DFT results

calcium titanium silicate [C2/c] was studied in r²SCAN+rVV10, where its mean atomic volume equals 11.4 Å^3/atom. Experimentally, it has a volume of 11.43 Å³/atom (diffraction).
Ti2NiB2 (titanium nickel boride) [Cmmm] was studied in DFT (r2SCAN), where its mean atomic volume equals 10.5 Å^3/atom.
Within DFT (r2SCAN), CaGa2SnN4 [I-42m] is found to have a mean atomic volume of 13.7 Å^3/atom.
Within DFT (r2SCAN), LiSc2O3 [C2/m] is found to have a mean atomic volume of 10.3 Å^3/atom.
Within DFT (r2SCAN), LaCu2Sn2 intermetallic [P4/nmm] is found to have a mean atomic volume of 21.5 Å^3/atom. In experiments on LaCu2Sn2 (P4/nmm), the volume is 20.94 Å³/atom (diffraction).
Within r²SCAN+rVV10, SrPdSb (strontium palladium antimonide) [P-6m2] is found to have a mean atomic volume of 26.8 Å^3/atom.
Ba2PbO3 (barium lead oxide) [P-1] was studied in hybrid DFT (HSE06), where its mean atomic volume equals 22.8 Å^3/atom.
magnesium zirconate [R3c] was studied in hybrid DFT (HSE06), where its mean atomic volume equals 11.4 Å^3/atom.
Within DFT (r2SCAN), strontium hafnate [Pnma] is found to have a mean atomic volume of 13.7 Å^3/atom.
Zr5As2Te4 [C2/m] was studied in r²SCAN+rVV10, where its mean atomic volume equals 24.8 Å^3/atom.
NiAs-type titanium monosulfide was studied in DFT (r2SCAN), where its mean atomic volume equals 14.8 Å^3/atom. When TiS (P63/mmc) is measured, the volume is 15.18 Å³/atom (diffraction).
InAl2N3 [Cmc21] was studied in hybrid DFT (HSE06), where its mean atomic volume equals 11.8 Å^3/atom.
DyCo3NiC (dysprosium cobalt nickel carbide) [P6/mmm] was studied in DFT (r2SCAN), where its mean atomic volume equals 11.7 Å^3/atom.
Within DFT (r2SCAN), CeAlSi2 [P-3m1] is found to have a mean atomic volume of 20.9 Å^3/atom.
W3Re intermetallic [Fm-3m] was studied in DFT (r2SCAN), where its mean atomic volume equals 15.6 Å^3/atom.
Mg3BiSb (magnesium bismuth antimonide) [P3m1] was studied in DFT (r2SCAN), where its mean atomic volume equals 27.0 Å^3/atom.
Mo6Co7 intermetallic [R-3m] was studied in DFT (r2SCAN), where its mean atomic volume equals 12.8 Å^3/atom. Experiment gives it a volume of 12.90 Å³/atom (diffraction).
magnesium tetraboride [Pnma] was studied in r²SCAN+rVV10, where its mean atomic volume equals 8.9 Å^3/atom. As measured, MgB4 (Pnma) has a volume of 9.04 Å³/atom (diffraction).
V4Al2CN [P-3m1] was studied in DFT (r2SCAN), where its mean atomic volume equals 11.7 Å^3/atom.
Ga2TeSe2 [I41md] was studied in DFT (r2SCAN), where its mean atomic volume equals 29.2 Å^3/atom. Experiment gives it a volume of 28.26 Å³/atom (diffraction).
Within DFT (r2SCAN), CaNi3Zn2 intermetallic [P6/mmm] is found to have a mean atomic volume of 14.5 Å^3/atom.
LiMoN2 [R3m] was studied in DFT (r2SCAN), where its mean atomic volume equals 9.6 Å^3/atom.
HfMnAl intermetallic [Amm2] was studied in DFT (r2SCAN), where its mean atomic volume equals 16.6 Å^3/atom.
Mn2Rh intermetallic [Cmcm] was studied in DFT (r2SCAN), where its mean atomic volume equals 13.9 Å^3/atom.
Within DFT (r2SCAN), La3Ni2Cu3 intermetallic [P-62m] is found to have a mean atomic volume of 21.8 Å^3/atom.
Within rev-vdW-DF2, Bi2Te3 [C2/m] is found to have a mean atomic volume of 34.1 Å^3/atom. Experiment gives Bi2Te3 (R-3m) a volume of 33.95 Å³/atom (diffraction).
Within DFT (r2SCAN), K2NaH2IO6·4H2O [P-1] is found to have a mean atomic volume of 10.2 Å^3/atom. Experimentally, it has a volume of 10.39 Å³/atom (diffraction).
V2OF5 [P1] was studied in r²SCAN+U, where its mean atomic volume equals 12.5 Å^3/atom.
Cu2AlBO4 [I-4] was studied in DFT (r2SCAN), where its mean atomic volume equals 9.4 Å^3/atom.
PbMg2Cl6 (lead magnesium chloride) [P-31m] was studied in DFT (r2SCAN), where its mean atomic volume equals 26.9 Å^3/atom.
ZnBeSi2N4 [I-4] was studied in DFT (r2SCAN), where its mean atomic volume equals 9.3 Å^3/atom.
Ti2V2Co intermetallic [I4/mmm] was studied in DFT (r2SCAN), where its mean atomic volume equals 13.9 Å^3/atom.